[PET-MAD-S 1.6+D3(BJ) (machine-learned potential)] GeSSe (P3m1) (remark: without LO-TO splitting): highest zone-center phonon frequency = 364 cm⁻¹
[MACE-MPA-0 (machine-learned potential)] GeCSi2O8 (C2) (remark: without LO-TO splitting): highest zone-center phonon frequency = 1114 cm⁻¹
[GGA-PBE] cadmium zinc sulfide (CdZn2S3) (P3m1), biaxially strained by -2.4% in the (0001) plane (remark: without LO-TO splitting): highest zone-center phonon frequency = 333 cm⁻¹
[PET-OMAD-S (machine-learned potential)] SiGe (R-3m) (remark: without LO-TO splitting): highest zone-center phonon frequency = 459 cm⁻¹ [experiment: Si0.5Ge0.5 (diamond-type random alloy, Fd-3m): highest zone-centre phonon = 490 cm⁻¹ (film, 300 K, Raman scattering)]
[PET-OMat-S+D3(BJ) (machine-learned potential)] Mg3SSe2 (P-6m2) (remark: without LO-TO splitting): highest zone-center phonon frequency = 372 cm⁻¹
[DFT-LDA] Ga2AsSb (P3m1) (remark: without LO-TO splitting): highest zone-center phonon frequency = 257 cm⁻¹
[MACE-MPA-0 (machine-learned potential)] Mn3Pd2Ni2 (R3m) (remark: not the ground state; without LO-TO splitting): highest zone-center phonon frequency = 247 cm⁻¹
[DFT-LDA] indium monosulfide (Fm-3m), lattice fixed to that of InSe (remark: without LO-TO splitting): highest zone-center phonon frequency = 78 cm⁻¹ [experiment: unstrained InS (Pnnm): highest zone-centre phonon = 317.6 cm⁻¹ (single crystal, 300 K, Raman scattering)]
[rigid-ion Morse (force field)] cubic strontium titanate (Pm-3m), biaxially strained by +1.5% in the (001) plane (remark: without LO-TO splitting): highest zone-center phonon frequency = 696 cm⁻¹ [experiment: unstrained SrTiO3 (cubic perovskite, Pm-3m): highest zone-centre phonon = 544 cm⁻¹ (single crystal, 300 K, infrared ellipsometry)]
[GFN1-xTB (tight binding)] Ti3SiO4 (Imm2) (remark: without LO-TO splitting): highest zone-center phonon frequency = 467 cm⁻¹
[MACE-MPA-0 (machine-learned potential)] TiTa2Ge2Si4 (C2) (remark: without LO-TO splitting): highest zone-center phonon frequency = 364 cm⁻¹
[PET-OMat-S (machine-learned potential)] strontium hafnium aluminum carbide (Sr3Hf3Al2C2) (P-4m2) (remark: without LO-TO splitting): highest zone-center phonon frequency = 604 cm⁻¹